Calculated properties

In experiments on Ni2 P1 (P-62m), the volume is 11.17 Å³/atom (diffraction). r2SCAN meta-GGA gives Ni2 P1 [Fm$\bar{3}$m, no. 225] a mean atomic volume of 12 Å³ per atom.